First-principles data

Task: estimate the B3LYP result for O5 Sn1 W1 (space group Pmc2_1, #26).
Answer: calculated band gap 3.16 eV

Q: What does PBE0 give for Ca1 Mg7 Si4 (space group P-43m, #215)?
A: The calculated band gap is 1.48 eV.

Q: What does HSEsol give for a 2D form of As1 Ge1 Se1 (space group Pnna, #52) (1L)?
A: The calculated band gap is 2.77 eV.

Task: estimate the HSE06@PBE result for the (100) face of body-centered tetragonal ZnO (5.5 Å thin film) (remark: doubtful: differences from other cells or methods may come from unequal k-meshes, smearings or other settings).
Answer: calculated band gap 3.24 eV
As measured, bulk ZnO (wurtzite, P63mc) has a band gap of 3.37 eV (bulk).

Task: estimate the DFT (PBEsol) result for the (110) surface of MnPtSb (space group F-43m) (8.7 Å film).
Answer: calculated band gap 0.00 eV

Task: estimate the DFT (r2SCAN) result for the (111) surface of diamond cubic Si (space group Fd-3m) (15.7 Å film, hydrogen-capped).
Answer: calculated band gap 1.10 eV
In the lab, bulk Si (diamond cubic, Fd-3m) shows a band gap of 1.1 eV.

Q: What does DFT (PBEsol) give for H3 Sn1 Zr1 (space group Cmcm, #63)?
A: The calculated band gap is 0.00 eV.

Task: estimate the HSEsol result for the (11-20) face of Hg1 Se1 Te1 Zn1 (space group R3m, #160) (4.3 Å thin film).
Answer: calculated band gap 2.38 eV

Q: What does DFT (PBEsol) give for the (100) face of Fe1 Pd1 Si2 Zr1 (space group I-4m2, #119) (3.9 Å thin film) (remark: doubtful)?
A: The calculated band gap is 0.00 eV.

Task: estimate the DFT (r2SCAN) result for Al1 In3 N4 (space group Pm, #6).
Answer: calculated band gap 0.76 eV

Q: What does HSE06@PBE give for Ge1 Mg4 N8 Si2 Sn1 (space group P1, #1)?
A: The calculated band gap is 3.94 eV.

Task: estimate the PBE+D3 result for a 2D form of Br5 I1 Mg1 Sn1.
Answer: calculated band gap 1.61 eV

Task: estimate the DFT (r2SCAN) result for the (110) face of Cl2 Li1 Na1 (space group P4/mmm, #123) (5.4 Å thin film).
Answer: calculated band gap 6.28 eV

Q: What does DFT (PBEsol) give for the (100) face of Mg3 S1 Se2 (space group I-4m2, #119) (4.1 Å thin film)?
A: The calculated band gap is 3.15 eV.

Task: estimate the hybrid DFT (HSE06) result for CuInSe2 (space group Pmn21).
Answer: calculated band gap 0.00 eV
Experimentally, CuInSe2 (phase not stated) has a band gap of 1.03 eV (single crystal, listed with 7.7 K photoluminescence data).

Q: What does rev-vdW-DF2 give for O2 Pb1 Sn1 (space group P4mm, #99)?
A: The calculated band gap is 0.74 eV.

Task: estimate the DFT (PBEsol) result for the (100) surface of RhAuPb4 (space group I422) (14.2 Å film).
Answer: calculated band gap 0.00 eV

Task: estimate the DFT (PBEsol) result for Al7 Ga1 (space group R-3m, #166).
Answer: calculated band gap 0.00 eV

Q: What does hybrid DFT (HSE06) give for Cs2 F1 I1 (space group P4/mbm, #127)?
A: The calculated band gap is 4.11 eV.

Q: What does HSE06@PBE give for Mg1 O1 (space group Pm-3n, #223)?
A: The calculated band gap is 4.45 eV.
When Mg1 O1 (phase not stated) is measured, the band gap is 7.8 eV (bulk value, approximate).

Task: estimate the r2SCAN+rVV10 result for a sheet of HfZr3Se8 (space group P-3m1) (1 layer).
Answer: calculated band gap 0.68 eV

Q: What does HSE06@PBE give for the (100) face of La1 Nb1 O8 Si2 (space group I-4m2, #119) (6.9 Å thin film)?
A: The calculated band gap is 4.54 eV.

Task: estimate the hybrid DFT (HSE06) result for Al1 N2 Sc1 (space group P3m1, #156).
Answer: calculated band gap 4.35 eV

Q: What does HSE06@PBE give for a thin film exposing the (110) face of O4 Si1 Zr1 (~9 Å thick)?
A: The calculated band gap is 6.40 eV.